Simulation summary

Q: What does DFT-r2SCAN give for rhombohedral Cd2Sn2S3Se [No. 166]?
A: The calculated direct gap Eg,dir is 0.644 eV.

Task: estimate the GW (G0W0@r²SCAN) result for orthorhombic CsSr2BiO5 [No. 71].
Answer: calculated direct gap Eg,dir 3.299 eV

Task: estimate the PBEsol+D3 result for triclinic Li2HPS4 [No. 1] (-2% uniaxial strain along [100]).
Answer: calculated direct gap Eg,dir 2.542 eV

Task: estimate the HSE12 result for orthorhombic GaSCl [No. 38] (+1.5% biaxial strain in the (001) plane, other dimensions held).
Answer: calculated direct gap Eg,dir 4.685 eV

Task: estimate the DD-RSH-CAM result for thiourea (CH4N2S) [Pnma].
Answer: calculated direct gap Eg,dir 6.357 eV

In the lab, Ba2BiTaO6 (R-3) shows a band gap of 3.2 eV (film, 40 nm, optical absorption).
Task: estimate the DFT-HSE06 result for Ba2BiTaO6 [C2/m] (+3% biaxial strain in the (010) plane, other dimensions held).
Answer: calculated direct gap Eg,dir 3.648 eV and direction-averaged in-plane stress σip (positive for tension) 8.189 GPa

Measurements on SnS (orthorhombic, Pnma) find a smallest direct gap of 1.3 eV.
Task: estimate the HSEsol result for beta-SnS [Cmcm].
Answer: calculated direct gap Eg,dir 1.029 eV and median optical transition energy 3.004 eV

Experiment gives unstrained CuGaO2 (Pna21) a band gap of 1.47 eV (powder, diffuse reflectance absorption edge).
Q: What does DFT-HSE06 give for wurtzite-derived β-CuGaO2 (-0.8% biaxial strain in the (010) plane)?
A: The calculated direct gap Eg,dir is 1.034 eV, the E_strain is 0.465 meV per atom and the direction-averaged in-plane stress σip (positive for tension) is -0.710 GPa.

Q: What does RS-DDH give for C2H6Br5SeTa [Cmc21] (at 4 GPa)?
A: The calculated direct gap Eg,dir is 3.147 eV.

Q: What does DD-RSH-CAM give for orthorhombic CS2 [No. 62] (at 1.5 GPa)?
A: The calculated direct gap Eg,dir is 5.042 eV.

Q: What does DFT-HSE06 give for orthorhombic Ge3Sn2SeTe4 [No. 44] (+3% biaxial strain in the (001) plane)?
A: The calculated direct gap Eg,dir is 0.353 eV, the E_strain is 14.77 meV per atom and the direction-averaged in-plane stress σip (positive for tension) is 2.668 GPa.

Task: estimate the SCC-DFTB+LJ (tight binding) result for C10H6S2 [P-1].
Answer: calculated direct gap Eg,dir 2.827 eV

Q: What does GW (G0W0@r²SCAN) give for C4H3F2N [Pbca] (at 1 GPa)?
A: The calculated direct gap Eg,dir is 6.036 eV.

Task: estimate the HSE12s result for KTlO [C2/m] (+1.6% uniaxial strain along [100]).
Answer: calculated direct gap Eg,dir 2.567 eV

Q: What does evGW0@r²SCAN give for Sr3GeO [Pnma] (+2.4% uniaxial strain along [010], other dimensions held) (remark: doubtful: the k-mesh, or the interpolation on it, may be too coarse)?
A: The calculated direct gap Eg,dir is 0.762 eV.

Task: estimate the N12 result for rhombohedral BaGa2PbO6 [No. 148].
Answer: calculated direct gap Eg,dir 2.606 eV

Q: What does DFT-r2SCAN give for tetragonal BaTiSn2O6 [No. 99] (on the lattice of BaZrSn2O6)?
A: The calculated direct gap Eg,dir is 2.311 eV.

Experimentally, C18H10Cl2O2S2 (P-1) at ambient pressure has an optical gap of 2.08 eV (295 K, optical spectroscopy).
Q: What does evGW0@r²SCAN give for C18H10Cl2O2S2 [P-1] (at 1.5 GPa)?
A: The calculated direct gap Eg,dir is 2.924 eV.

Q: What does DFT-PBEsol give for orthorhombic SrZrSe3 [No. 62] (+1% uniaxial strain along [001], other dimensions held)?
A: The calculated direct gap Eg,dir is 0.286 eV.

Q: What does DFT-HSE06 give for Al7InN8 [P-3m1]?
A: The calculated direct gap Eg,dir is 5.306 eV and the median optical transition energy is 10.27 eV.

Task: estimate the PBE0 result for monoclinic CuBiO2 [No. 11] (-2.25% biaxial strain in the (001) plane).
Answer: calculated direct gap Eg,dir 2.873 eV

Q: What does DFT-HSE06 give for Cs2AgBiCl6 double perovskite [Fm-3m]?
A: The calculated direct gap Eg,dir is 3.821 eV.

Task: estimate the DFT-PBEsol result for orthorhombic Li3NbS2Se2 [No. 35] (-0.8% biaxial strain in the (100) plane).
Answer: calculated direct gap Eg,dir 2.743 eV

Q: What does DFT-HSE06 give for perovskite BiInO3 [No. 33] (+0.8% uniaxial strain along [010])?
A: The calculated direct gap Eg,dir is 4.265 eV.